DFT (LDA) predicts that TaBS [R-3m] (lattice fixed to that of TaBSe) has a D(E) averaged from about 0.2 eV below to about 0.2 eV above E_F of 0.164 states/eV per atom.
vdW-DF3-opt1 predicts that ZrIr2Zn [P4/mmm] has a formation energy of -0.69 eV/atom.
DFT-PBEsol predicts that LaAgF4 [P4/mmm] has a static k value of 10.6.
r2SCAN+D4 gives LaLuCu2O2Se2 [P4mm] (-1% (100) biaxial strain) a frequency of the lowest Γ-point optical mode (negative values denote imaginary frequencies) of 53.54 cm⁻¹, a one-third of the trace of the high-frequency dielectric tensor of 7.357 and an isotropically averaged refractive index n(λ → ∞) of 2.712.
DFT (r2SCAN) predicts that BeMn4Se2Te3 [Cm] (lattice fixed to that of BeCd4Se2Te3) has a frequency of the lowest Γ-point optical mode (negative values denote imaginary frequencies) of 42.02 cm⁻¹.
r2SCAN+D3(BJ) predicts that SeOF2 (seleninyl fluoride) [Pca21] (8 GPa) has a volume of 12.4 Å³ per atom. In experiments on SeOF2 (Pca21) at ambient pressure, the volume is 16.44 Å³/atom (diffraction).
DFT-PBEsol predicts that BaSr2Cu [P4mm] has a D(E) averaged from about 0.2 eV below to about 0.2 eV above E_F of 0.969 states/eV per atom, a shear modulus (VRH average) of 10.37 GPa, an E_VRH of 25.88 GPa, a second-order elastic constant C11 of 41.52 GPa, a second-order elastic constant C12 of 3.41 GPa and a second-order elastic constant C13 of 9.23 GPa.
DFT (LDA) predicts that BiAsO4 (bismuth arsenate) [I41/a] (-1% (110) biaxial strain) has a strain energy E_s of 1.635 meV/atom and a mean in-plane stress σ_∥ (positive = tensile) of -2.098 GPa.
DFT-PBEsol gives SrCaAu2Ga2 [P-3m1] (-0.75% [1-100] uniaxial strain) (remark: without LO-TO splitting) a top zone-centre optical mode of 211 cm⁻¹.
MACE-MPA-0 (machine-learned potential) predicts that In3YSb2Se6 [Cm] has a volume of 29.7 Å³ per atom.
optB88-vdW predicts that InSn [P4/mmm] (at 4 GPa) (remark: without LO-TO splitting) has a top zone-centre optical mode of 103 cm⁻¹.
DFT (LDA) gives HfZr2Cu [P4/mmm] a volume of 18.7 Å³ per atom.
DFT-PBEsol predicts that TiRh2 [P63/mmc] has a room-temperature resistivity of 26.8 uOhm cm.
DFT-PBEsol predicts that NaBiF4 (sodium bismuth fluoride) [P4/mmm] has a formation energy of -2.60 eV/atom.
DFT-PBEsol gives Li2O (lithium oxide) [Fm-3m] (-3% (110) biaxial strain) a frequency of the lowest Γ-point optical mode (negative values denote imaginary frequencies) of 451.6 cm⁻¹, an average κ_L at 300 K of 28.12 W/mK and a directionally averaged lattice thermal conductivity at 300 K without isotope scattering of 29.28 W/mK.
optB88-vdW predicts that Cu2In [I4/mmm] has a volume of 15.3 Å³ per atom.